r²SCAN run on TiHfCN [R3m] finished: mean density of states in a window of roughly ±0.2 eV centred on EF = 0.292 states/eV per atom, Fermi-surface average of vF = 6.816 10⁵ m/s
PET-OMAD-S (machine-learned potential) run on InSb3Te6, isolated sheet finished: ΔHf = -0.13 eV/atom
GGA-PBEsol run on corundum V2O3 [R-3c] (remark: doubtful) finished: mean density of states in a window of roughly ±0.2 eV centred on EF = 0.304 states/eV per atom, spin polarization ratio near the Fermi energy = 19.76 %
PET-OMAD-S (machine-learned potential) run on diamond cubic Sn finished: cell volume per atom = 34.8 Å^3/atom [measured: volume = 34.19 Å³/atom (diffraction)]